Calculations on intermetallic Au$_5$Cu (P-3m1) with r²SCAN yield a resistivity from phonons at 300 K (in the basal plane) of 3.265 μΩ cm, a resistivity from phonons at 300 K (along c) of 4.465 μΩ cm, an electron-phonon coupling constant λ of 0.238 and an electrons' mean free path at 300 K of 25.30 nm.

Calculations on TiAlSb (P4/nmm) with r²SCAN yield a resistivity from phonons at 300 K (in the basal plane) of 29.76 μΩ cm, a resistivity from phonons at 300 K (along c) of 83.33 μΩ cm, an electron-phonon coupling constant λ of 0.691 and an electrons' mean free path at 300 K of 3.454 nm.

With r²SCAN, we obtain for Y$_3$C (yttrium carbide) (R-3m) a resistivity from phonons at 300 K (in the basal plane) of 164.7 μΩ cm, a resistivity from phonons at 300 K (along c) of 128.4 μΩ cm, an electron-phonon coupling constant λ of 1.016 and an electrons' mean free path at 300 K of 2.422 nm.

Measurements on unstrained Cu0.75Ni0.25 (alloy, Fm-3m) find a resistivity of 30.6 μΩ cm (polycrystal, 293 K, annealed, nominal composition). With r²SCAN, we obtain for intermetallic Cu$_3$Ni (P6$_3$/mmc) (in the unit cell of Cu$_3$Al) a resistivity from phonons at 300 K (in the basal plane) of 5.165 μΩ cm, a resistivity from phonons at 300 K (along c) of 4.123 μΩ cm, an electron-phonon coupling constant λ of 0.129 and an electrons' mean free path at 300 K of 20.05 nm.

Calculations on LuO (lutetium oxide) (P6$_3$/mmc) (in the unit cell of ScO) with r²SCAN yield a resistivity from phonons at 300 K (in the basal plane) of 35.36 μΩ cm, a resistivity from phonons at 300 K (along c) of 8.973 μΩ cm, an electron-phonon coupling constant λ of 0.390 and an electrons' mean free path at 300 K of 7.510 nm.

With r²SCAN, we obtain for ScPd$_5$As (scandium palladium arsenide) (P4/mmm) a resistivity from phonons at 300 K (in the basal plane) of 21.43 μΩ cm, a resistivity from phonons at 300 K (along c) of 12.14 μΩ cm, an electron-phonon coupling constant λ of 0.168 and an electrons' mean free path at 300 K of 23.89 nm.

With GGA-PBEsol, we obtain for CuHfP$_2$ (copper hafnium phosphide) (P4/nmm) a resistivity from phonons at 300 K (in the basal plane) of 16.73 μΩ cm, a resistivity from phonons at 300 K (along c) of 63.36 μΩ cm, an electron-phonon coupling constant λ of 0.470 and an electrons' mean free path at 300 K of 6.703 nm.

With r²SCAN, we obtain for intermetallic MoRu$_5$ (P-62m) a resistivity from phonons at 300 K (in the basal plane) of 14.75 μΩ cm, a resistivity from phonons at 300 K (along c) of 16.03 μΩ cm, an electron-phonon coupling constant λ of 0.452 and an electrons' mean free path at 300 K of 5.881 nm.

Experiment gives Zr2CS (P63/mmc) a resistivity of 176 μΩ cm (211 MAX phase, hexagonal, ceramic, 99.2% dense, 293.15 K, four-probe). With GGA-PBEsol, we obtain for Zr$_2$CS MAX phase a resistivity from phonons at 300 K (in the basal plane) of 11.22 μΩ cm, a resistivity from phonons at 300 K (along c) of 19.80 μΩ cm, an electron-phonon coupling constant λ of 0.139 and an electrons' mean free path at 300 K of 23.00 nm.

With r²SCAN, we obtain for intermetallic MgY$_4$Zn$_2$Al (R-3m) a resistivity from phonons at 300 K (in the basal plane) of 46.51 μΩ cm, a resistivity from phonons at 300 K (along c) of 51.91 μΩ cm, an electron-phonon coupling constant λ of 0.433 and an electrons' mean free path at 300 K of 3.473 nm.

Calculations on SrCuSb (P-6m2) (on the lattice of SrPtSb) with GGA-PBEsol (remark: doubtful) yield a resistivity from phonons at 300 K (in the basal plane) of 49.72 μΩ cm, a resistivity from phonons at 300 K (along c) of 80.70 μΩ cm, an electron-phonon coupling constant λ of 0.144 and an electrons' mean free path at 300 K of 12.57 nm.

With r²SCAN, we obtain for Ta3Ir2In3 (P-62m) a resistivity from phonons at 300 K (in the basal plane) of 83.16 μΩ cm, a resistivity from phonons at 300 K (along c) of 72.05 μΩ cm, an electron-phonon coupling constant λ of 0.760 and an electrons' mean free path at 300 K of 3.540 nm.